PET-OMat-S+D3(BJ) (machine-learned potential) predicts that Cd₄AsSe₂I (I4̄2m, no. 121) has a shear modulus (Hill average) of 11.08 GPa, a Young's modulus (Hill average) of 30.43 GPa, an elastic constant C11 of 47.32 GPa, an elastic constant C12 of 35.79 GPa, an elastic constant C13 of 35.21 GPa and an elastic constant C33 of 52.25 GPa.
EAM (force field) predicts that MgPd₈ intermetallic (I4/mmm, no. 139) has a shear modulus (Hill average) of 37.56 GPa, a Young's modulus (Hill average) of 104.6 GPa, an elastic constant C11 of 216.4 GPa, an elastic constant C12 of 113.7 GPa, an elastic constant C13 of 151.2 GPa and an elastic constant C33 of 196.7 GPa.
vdW-DF2 gives ordered Al₀.₅Ga₀.₅P₀.₅Sb₀.₅ (Pm, no. 6) a shear modulus (Hill average) of 32.64 GPa, a Young's modulus (Hill average) of 79.76 GPa, a highest zone-centre vibration of the computed cell of 381.9 cm⁻¹, an energy of mixing from Ga2PSb and Al2PSb in the Pmn21 structure of 2.682 meV/atom, a Poisson's ratio (Hill average) of 0.222 and a Vickers hardness (empirical estimate) of 4.929 GPa.
PET-OMat-S (machine-learned potential) gives Ti₅V₃C₂N₂ (Cm, no. 8) a shear modulus (Hill average) of 124.2 GPa, a Young's modulus (Hill average) of 310.4 GPa, a Poisson's ratio (Hill average) of 0.249, a longitudinal speed of sound in a polycrystal of 8.546 km/s, a transverse speed of sound in a polycrystal of 4.941 km/s and an elastic Debye temperature of 711.7 K.
SevenNet-0 (machine-learned potential) predicts that barium copper silicide (Ba₂CuSi₃) (Fmmm, no. 69) has a shear modulus (Hill average) of 19.91 GPa, a Young's modulus (Hill average) of 52.50 GPa, a Poisson's ratio (Hill average) of 0.318, a longitudinal speed of sound in a polycrystal of 4.030 km/s, a transverse speed of sound in a polycrystal of 2.081 km/s and an elastic Debye temperature of 235.9 K.
PET-OMat-S (machine-learned potential) predicts that CoPt2Ni2Si4 (P3m1) has a shear modulus (Hill average) of 13.88 GPa, a Young's modulus (Hill average) of 40.28 GPa, an elastic constant C11 of 183.2 GPa, an elastic constant C12 of 120.3 GPa, an elastic constant C13 of 104.8 GPa and an elastic constant C33 of 221.1 GPa.
PET-OMat-S+D3(BJ) (machine-learned potential) predicts that ordered HfS₀.₂Se₁.₈ (Cm, no. 8) has a shear modulus (Hill average) of 28.57 GPa, a Young's modulus (Hill average) of 69.15 GPa and a Poisson's ratio (Hill average) of 0.210.
As measured, BaZrO3 (Pm-3m) has a shear modulus of 103 GPa (cubic perovskite), a Young's modulus of 240.5 GPa (polycrystal, 96% dense, 298 K) and a Poisson's ratio of 0.237 (polycrystal, 96% dense, 298 K). DFT (PBEsol) gives cubic BaZrO3 (Pm-3m) a shear modulus (Hill average) of 98.24 GPa, a Young's modulus (Hill average) of 245.5 GPa, an elastic constant C11 of 325.5 GPa, an elastic constant C12 of 82.29 GPa, an elastic constant C44 of 85.14 GPa and a Poisson's ratio (Hill average) of 0.249.
PET-MAD-S 1.6 (machine-learned potential) predicts that Pb4MgSe5 (I4) has a shear modulus (Hill average) of 22.66 GPa, a Young's modulus (Hill average) of 58.01 GPa, an elastic constant C11 of 98.03 GPa, an elastic constant C12 of 25.76 GPa, an elastic constant C13 of 15.50 GPa and an elastic constant C33 of 88.11 GPa.
PET-OMAD-S (machine-learned potential) predicts that ordered Cd₀.₈Zn₀.₂S (Imm2, no. 44) has a shear modulus (Hill average) of 19.54 GPa, a Young's modulus (Hill average) of 53.09 GPa, a Poisson's ratio (Hill average) of 0.358, a longitudinal speed of sound in a polycrystal of 4.306 km/s, a transverse speed of sound in a polycrystal of 2.025 km/s and an elastic Debye temperature of 236.8 K.
When CaCu3Ge4O12 (Im-3) is measured, the ordered moment is 1.1 μB (polycrystal, for Cu, 5 K, SQUID saturation magnetization per Cu). DFT (r2SCAN) predicts that CaCu₃Ge₄O₁₂ (Im3̄, no. 204) has a shear modulus (Hill average) of 139.7 GPa, a Young's modulus (Hill average) of 349.6 GPa, an elastic constant C11 of 429.0 GPa, an elastic constant C12 of 137.3 GPa, an elastic constant C44 of 135.7 GPa and a largest spin moment on one atom of 0.684 μB.
Experimentally, Ta2O5 (amorphous) has a Young's modulus of 140 GPa (film). Experimentally, Ta2O5 (phase not stated) has a shear modulus of 58 GPa (effective C44 of textured sputtered film, surface acoustic waves), a Poisson's ratio of 0.29 (film), a longitudinal speed of sound of 4.8 km/s (textured sputtered film, surface acoustic waves) and a transverse speed of sound of 2.6 km/s (textured polycrystalline sputtered film). hybrid DFT (HSE06) predicts that tantalum oxide (Ta₂O₅) (C2/m, no. 12) has a shear modulus (Hill average) of 26.67 GPa, a Young's modulus (Hill average) of 71.30 GPa, a Poisson's ratio (Hill average) of 0.337, a longitudinal speed of sound in a polycrystal of 4.317 km/s, a transverse speed of sound in a polycrystal of 2.143 km/s and an elastic Debye temperature of 272.9 K.